When Mn2TaHf (P4/mmm) is calculated with DFT-LDA, the calculated VBM–CBM gap is 0.00 eV.

We ran r2SCAN meta-GGA on Ti on the Lu site in scheelite VLuO4 (1 out of 4) and found that its energy of substitution is 3.23 eV.

We ran TM on a 2D sheet of MnTi2Te6 (C2/m) (1L) and found that its electronic DOS in a window of about ±0.2 eV centered on the Fermi energy is 0.437 states/eV per atom, its spin polarization near E_F is 8.30 % and its maximum spin magnetic moment on a single atom is 3.076 Bohr magnetons.

When RuCo2Ni3Al6 (P2/m) is calculated with r2SCAN meta-GGA, the electronic DOS in a window of about ±0.4 eV centered on the Fermi energy is 0.349 states/eV per atom, the spin polarization near E_F is 18.86 % and the maximum spin magnetic moment on a single atom is 0.624 Bohr magnetons.

When F on the O site (site 3 of 6) in VZnSc2O6 (P1) (1 out of 18) is calculated with vdW-DF-C09, the net magnetic moment of the simulation cell (spin only) is 4 Bohr magnetons and the maximum spin magnetic moment on a single atom is 1.620 Bohr magnetons.

We ran rVV10 on a neutral vacancy on the Te sublattice (site 5 of 5) in Ge3Sb2SeTe5 (Cm) (pure-element reservoirs, 33-atom supercell) and found that its E_f is 1.97 eV.

We ran r2SCAN meta-GGA on the neutral K self-interstitial in Mo2FeKO8 (P-3m1) (pure-element reservoirs, 36-atom supercell) and found that its E_f is -2.49 eV.

When a neutral vacancy on the Ir sublattice in IrBa (R-3m) (calculated in a cell of 28 atoms) is calculated with r2SCAN meta-GGA (remark: doubtful), the electronic DOS in a window of about ±0.4 eV centered on the Fermi energy is 0.767 states/eV per atom, the spin polarization near E_F is -14.09 % and the net magnetic moment of the simulation cell (spin only) is 6.494 Bohr magnetons.

When O on the N site in MnN (I4/mmm) (1 out of 16) is calculated with r2SCAN meta-GGA, the electronic DOS in a window of about ±0.4 eV centered on the Fermi energy is 0.307 states/eV per atom, the spin polarization near E_F is -1.09 % and the maximum spin magnetic moment on a single atom is 3.578 Bohr magnetons.

When the elpasolite CrNaK2F6(110) surface (film thickness 11.7 Å) is calculated with r²SCAN+rVV10, the maximum spin magnetic moment on a single atom is 2.539 Bohr magnetons.

When Na on the Pd site (site 1 of 3) in vysotskite (PdS) (P4_2/m) (Na doping level: 12.5%) is calculated with DFT-LDA (remark: doubtful), the net magnetic moment of the simulation cell (spin only) is 0.103 Bohr magnetons and the maximum spin magnetic moment on a single atom is 0.020 Bohr magnetons.

We ran HSE06 hybrid DFT on the CuNiYLa(110) surface (Amm2) (film thickness 8.5 Å) (remark: doubtful: it includes the strain energy of another functional's geometry) and found that its surface energy is 0.94 J m⁻².

We ran MACE-MPA-0 (machine-learned potential) on Be on the Ga site (site 7 of 7) in Ga7P2As3Sb2 (P1) (1 out of 14) and found that its energy of substitution is 0.19 eV.

We ran PET-OMat-S (machine-learned potential) on a neutral Pt vacancy in PtPdNi2 (Cm) (36-atom cell, from the pure elements) and found that its E_f is 1.48 eV.

When InGa4As2Sb3 (I-4m2) is calculated with HISS, the calculated minimum direct energy gap is 0.725 eV and the hole eff. mass (directional harmonic avg.) is 0.101 m0.

We ran HISS on the (001) surface of Mn2Ni4Zn3 (C2/m) (7.4 Å film) and found that its calculated VBM–CBM gap is 0.00 eV.

We ran HISS on a neutral vacancy on the Ti sublattice (site 3 of 3) in Ti5TaO12 (C2/m) (calculated in a cell of 36 atoms) (remark: doubtful: the run may have ended in a false, metastable or unconverged electronic or spin state) and found that its electronic DOS in a window of about ±0.4 eV centered on the Fermi energy is 0.243 states/eV per atom.

When the RhFe4Zr5(110) surface (P4/mmm) (film thickness 8.9 Å) is calculated with r2SCAN meta-GGA, the electronic DOS in a window of about ±0.2 eV centered on the Fermi energy is 0.888 states/eV per atom, the spin polarization near E_F is -38.31 % and the maximum spin magnetic moment on a single atom is 2.562 Bohr magnetons.

When P on the O site in NbHfBa2O6 (I4/mmm) (1 out of 18) is calculated with HSE06 hybrid DFT, the electronic DOS in a window of about ±0.4 eV centered on the Fermi energy is 0.170 states/eV per atom.

We ran HSE06 hybrid DFT on the AlTa2(101) surface (I4/mcm) (film thickness 13.9 Å) and found that its work function φ is 4.14 eV.

We ran DFT (PBEsol) on PdHfGe (Pnma) and found that its enthalpy of formation is -0.90 eV atom⁻¹.

When the (10-10) surface of NbTi2C3 (P-3m1) (13.3 Å film) is calculated with DFT (PBEsol), the electronic DOS in a window of about ±0.2 eV centered on the Fermi energy is 0.267 states/eV per atom.

When WZnO4 (P2/c) is calculated with HSE06 hybrid DFT, the calculated max. energy gap near E_F is 4.415 eV and the calculated highest occupied to lowest unoccupied eigenvalue gap is 4.415 eV.

We ran AM05 on GaSn7Si6Ge10 (P1) (close pair) (remark: doubtful: it includes the strain energy of another functional's geometry) and found that its pair interaction energy (negative = attractive) is 0.190 eV.

When a neutral Ga-on-As antisite (site 5 of 6) in Ga3Al2BAs6 (P3m1) (48-atom cell) is calculated with vdW-DF2, the calculated highest occupied to lowest unoccupied eigenvalue gap is 0.000 eV.

We ran optB86b-vdW on a neutral vacancy on the Pt sublattice (next to 2 Ag and 10 Pt) in AgPt7 (Fm-3m) (calculated in a cell of 32 atoms) and found that its electronic DOS in a window of about ±0.4 eV centered on the Fermi energy is 1.222 states/eV per atom.

In experiments on TaSe2 (P63/mmc), the work function is 5.5 eV (film, 4 layers, in-situ ultraviolet photoemission). We ran DFT-LDA on a 2D sheet of TaSe2 (Cmce) (1L) and found that its work function φ is 5.65 eV.

We ran sX-LDA on Bi on the Ca site in a sheet of MgCaSbI (1 out of 8) (remark: doubtful) and found that its net magnetic moment of the simulation cell (spin only) is 0.500 Bohr magnetons and its maximum spin magnetic moment on a single atom is 0.174 Bohr magnetons.

We ran r²SCAN+SOC on Si on the Ga site (11-fold site) in Ga4Mg7 (P-6m2) (1 out of 12) and found that its electronic DOS in a window of about ±0.4 eV centered on the Fermi energy is 0.277 states/eV per atom.

When the ZnHg2STe2(100) surface (I-4m2) (film thickness 8.7 Å) is calculated with r²SCAN+D3(BJ)-ATM, the VBM depth below vacuum is 5.22 eV.

When Al2Ni2Co3Ti3 (C2/m) is calculated with PET-OMat-S (machine-learned potential), the G_VRH is 54.05 GPa, the E_Hill is 145.9 GPa, the highest Γ-point phonon frequency of the simulation cell is 320.9 cm-1, the polycrystalline Poisson's ratio ν (Hill average) is 0.349, the isotropic aggregate V_P is 6.037 km s⁻¹ and the transverse elastic wave velocity in the polycrystal is 2.906 km s⁻¹.

We ran EV93 on a 2D sheet of CoC4N2H4Cl2 (Cmmm) (number of layers: 3) and found that its maximum spin magnetic moment on a single atom is 2.572 Bohr magnetons.